{"formula": "Pb2MnVO6", "sg": "Pmm2", "xc": "RPBE", "D(E) averaged from about 0.2 eV below to about 0.2 eV above EF [states/eV per atom]": 0.204, "spin polarisation near the Fermi level [%]": 13.35, "max. atomic spin moment ms [Bohr magnetons]": 3.309}
{"formula": "PdCo2P2O8", "sg": "P21/c", "xc": "PBE+U", "V/N [Å^3/atom]": 12.0}
{"formula": "ordered SnGe₁.₅Si₀.₅N₄", "sg": "Cm, no. 8", "case": "(001) in-plane biaxial strain of +0.5%", "xc": "HSE06@PBE", "calculated band gap Eg [eV]": 2.28}
{"formula": "ZnPtO3", "sg": "Cmcm", "xc": "SevenNet-l3i5 (machine-learned potential)", "wavenumber of the lowest-lying optical phonon at the Brillouin zone centre (negative if imaginary) [1/cm]": -31.93}
{"formula": "CrN", "sg": "I4/mmm, no. 139", "case": "at 5 gigapascals", "xc": "PBEsol", "net spin moment [Bohr magnetons per atom]": 0.00}
{"formula": "hcp Ru", "sg": "P6₃/mmc, no. 194", "xc": "PET-MAD-S 1.6 (machine-learned potential)", "remark": "without LO-TO splitting", "highest phonon wavenumber at q = 0 (without LO–TO splitting) [1/cm]": 228}
{"formula": "BaSi₂", "sg": "P6/mmm, no. 191", "xc": "PET-OMAD-S (machine-learned potential)", "C44 [GPa]": 42.80, "νH": 0.351, "speed of sound (longitudinal, polycrystalline) [km/s]": 4.042, "polycrystalline shear wave velocity [km/s]": 1.936, "Debye temperature from elastic constants [K]": 223.5, "experiment": "BaSi2 (Pnma): longitudinal speed of sound = 4.1 km/s (measured sound velocity), Debye temperature = 260 K"}
{"formula": "wurtzite HgTe", "xc": "PBE", "bulk modulus B0 [GPa]": 34, "experiment": "HgTe (F-43m): bulk modulus = 47.59 GPa"}
{"formula": "3R-MoTe₂", "xc": "PBE", "calculated Eg^dir [eV]": 0.988, "experiment": "MoTe2 (P63/mmc): smallest direct gap = 1.06 eV (roughly, as the A exciton's energy, at an unstated temperature, by spectroscopic ellipsometry, on exfoliated multilayer flakes)"}
{"formula": "Al₃Pt₂", "sg": "P-3m1, no. 164", "xc": "MACE-MPA-0 (machine-learned potential)", "V/N [Å^3/atom]": 16.2}
{"formula": "Sc2Ga2Al3N7", "sg": "Cm", "xc": "PBEsol", "mass per unit volume [g/cm^3]": 5.075, "average nearest-neighbor distance [Å]": 2.030, "lattice constant a [Å]": 9.383, "lattice parameter b [Å]": 4.302, "c-axis lattice parameter [Å]": 6.695, "β (conventional cell) [degrees]": 98.51}
{"formula": "TaN", "sg": "P-6m2, no. 187", "xc": "PET-OMat-S (machine-learned potential)", "Debye temperature from elastic constants [K]": 570.3}
{"formula": "Sc₂Nb₂AuAg", "sg": "P1, no. 1", "case": "chemically ordered, P1", "xc": "PBEsol", "remark": "doubtful: it includes the strain energy of another functional's geometry", "energy relative to the ordered Cm structure [meV atom⁻¹]": 1.422}
{"formula": "Al2PAs", "sg": "P3m1", "case": "-2.4% uniaxial strain along [0001], other dimensions held", "xc": "GW (G0W0 from PBE)", "calculated band gap Eg [eV]": 2.35}
{"formula": "TiPtS₂Se₂", "sg": "P2/m, no. 10", "xc": "rev-vdW-DF2", "remark": "doubtful: the gap is so narrow that the bands may be inverted", "harmonic mean of the directional hole effective masses [m₀]": 0.395}
{"formula": "BaCaTi2O6", "sg": "P4/mmm", "case": "-1.6% biaxial strain in the (110) plane", "xc": "r2SCAN", "calculated Eg^dir [eV]": 2.415}